Calculated properties

Cd2ZnCl6 (space group C2/m, No. 12) was studied in PBEsol+D3(BJ), where its theoretical direct band gap equals 3.624 eV. Within RPBE, ordered Sn0.0625Ge0.8125Si0.125 (space group P3m1, No. 156) is found to have a theoretical ε(lowest unoccupied) − ε(highest occupied) of 0.000 eV. Within PBEsol+U, a neutral F vacancy (site 3 of 4) in Na4CuPdF8 (space group P-1) (28-atom cell) is found to have a net magnetic moment of the simulation cell (spin only) of 3 μ_B and a largest single-site spin moment (m_max) of 0.772 μ_B. Within BLYP, ordered Sn0.5Ge0.5 (space group Cm, No. 8) is found to have a density of states N(E) averaged over approximately E_F ± 0.4 eV of 0.159 states/eV per atom. Within rev-vdW-DF2, a freestanding sheet of rucklidgeite (PbBi2Te4) (2 layers) is found to have an energy of cleavage of 0.3 J m-2. Within WC, the (11-20) facet of Sn2SbCl (space group R-3m, No. 166) (6.7 Å film) is found to have a surface energy per unit area of 0.5 J m-2. A neutral Co vacancy in half-Heusler TiCoSb (space group F-43m) (24-atom cell) was studied in r2SCAN+rVV10, where its net magnetic moment of the simulation cell (spin only) equals 1 μ_B and its largest single-site spin moment (m_max) equals 0.264 μ_B. In the lab, MoSSe (P3m1) shows a band gap of 1.96 eV (film, 1 layer, 13 K, scanning tunnelling spectroscopy). Within rVV10, 3R-MoSSe is found to have a theoretical E_gap of 0.6 eV. Within rVV10, ordered Sn0.25Ge0.75Te0.25Se0.75 (space group Pm, No. 6) is found to have an a-axis lattice constant of 4.570 angstrom, a b-axis lattice constant of 4.101 angstrom and a length of lattice vector c of 11.66 angstrom. Within vdW-DF-cx, a neutral Si-on-Sn antisite in ordered Sn0.25Ge0.125Si0.625 (space group Cmm2, No. 35) (32-atom cell, from the pure elements) (remark: doubtful: it includes the strain energy of another functional's geometry) is found to have a formation energy of -0.3 eV. The (11-20) surface of ScGaN2 (space group R-3m) (4.6 Å film) was studied in DFT-LDA, where its theoretical E_gap equals 0.2 eV. A Ge-on-Tl substitution in antiperovskite Y3TlC (1 in 8) was studied in DFT (PBEsol), where its substitution energy E_sub equals -0.5 eV. Experimentally, MgO (Fm-3m) has a volume of 9.28 Å³/atom (77 K, diffraction). Within DFT-LDA, zinc-blende magnesium monoxide is found to have a cell volume per atom of 12 Å³/atom. The (11-20) facet of ordered Cd0.5Zn0.5Te (space group R3m, No. 160) (6.6 Å film) was studied in PBEsol+D3(BJ), where its ionization potential equals 5.3 eV. Within DFT (PBEsol), the neutral C self-interstitial in Hf2CO (space group R-3m, No. 166) (28-atom cell) is found to have a largest atomic shift in the host crystal of 1.995 angstrom. Within DFT-LDA, TiSnS2Se2 (space group C2/m) is found to have a min. optical phonon freq. at Γ (imag. as negative) of -37.56 cm^-1. AuAgIn (space group R3m, No. 160) was studied in DFT (PBEsol), where its density of states N(E) averaged over approximately E_F ± 0.2 eV equals 0.320 states/eV per atom and its average v_F equals 9.813 10⁵ m/s. A Fe-on-Cu substitution (next to 2 Ag, 6 Cu and 4 Sn) in AgCu2Sn (space group P21/m, No. 11) (25% Fe) was studied in r2SCAN+rVV10, where its density of states N(E) averaged over approximately E_F ± 0.4 eV equals 0.319 states/eV per atom, its spin polarisation of the electronic states near the Fermi level equals -25.99 %, its net magnetic moment of the simulation cell (spin only) equals 2.822 μ_B and its largest single-site spin moment (m_max) equals 2.762 μ_B. Within DFT (PBE), Ta5NbC3 (space group Cm, No. 8) is found to have a density of states N(E) averaged over approximately E_F ± 0.4 eV of 0.308 states/eV per atom. Zr3CN (space group R3c, No. 161) was studied in DFT-LDA, where its density of states N(E) averaged over approximately E_F ± 0.4 eV equals 0.616 states/eV per atom. The (110) facet of ordered Sc0.4In0.2Al0.4N (space group C2/m, No. 12) (5.9 Å film) was studied in DFT (PBE), where its ionization potential equals 3.6 eV. CuInSnGeO6 (space group R3, No. 146) was studied in DFT (r2SCAN), where its density ρ equals 6.708 g/cc, its mean nearest-neighbour (NN) spacing equals 1.968 angstrom, its a-axis lattice constant equals 5.224 angstrom, its length of lattice vector c equals 14.64 angstrom, its average distance from Sn to its 6 nearest neighbors equals 2.074 angstrom and its average distance from Ge to its 6 nearest neighbors equals 1.932 angstrom. Within DFT (PBE), Co2AlSi2 (space group P-3m1, No. 164) is found to have a density of states N(E) averaged over approximately E_F ± 0.2 eV of 0.308 states/eV per atom. ordered AlP0.25As0.75 (space group Cm, No. 8) was studied in PET-OMat-S+D3(BJ) (machine-learned potential), where its cell volume per atom equals 22 Å³/atom. In experiments on NiSi (Pnma), the work function is 4.7 eV. Within DFT (r2SCAN), the (001) facet of MnP-type nickel monosilicide (5.6 Å film) is found to have a work function φ of 4.3 eV. A Sn-on-Ga substitution in a sheet of gallium monosulfide (1 in 18) was studied in HSE03, where its ionization potential equals 4.4 eV. A sheet of InGaSSe (space group P3m1) (1 layer) was studied in PBE+D3, where its energy of cleavage equals 0.3 J m-2. N substituting for O (3-fold site) in MgZnGe2O6 (space group R3) (1 in 24) was studied in r2SCAN+D3(BJ)-ATM (remark: doubtful: it includes the strain energy of another functional's geometry), where its substitution energy E_sub equals 4.9 eV. TaTiGeSi3 (space group C2, No. 5) was studied in DFT (r2SCAN), where its mixing energy relative to Ti2GeSi3 and Ta2GeSi3 in the C2 structure equals -15.08 meV/atom. The (001) facet of Ta2VC3 (space group Immm, No. 71) (4.7 Å film) was studied in DFT (PBE), where its work function φ equals 4.2 eV. Within rVV10, Zr4C3N (space group Pm-3m, No. 221) (remark: doubtful) is found to have a density of states N(E) averaged over approximately E_F ± 0.4 eV of 0.207 states/eV per atom. The (11-20) surface of BeTiB (space group P-6m2) (8.2 Å film) was studied in DFT (PBEsol), where its work function φ equals 4.3 eV.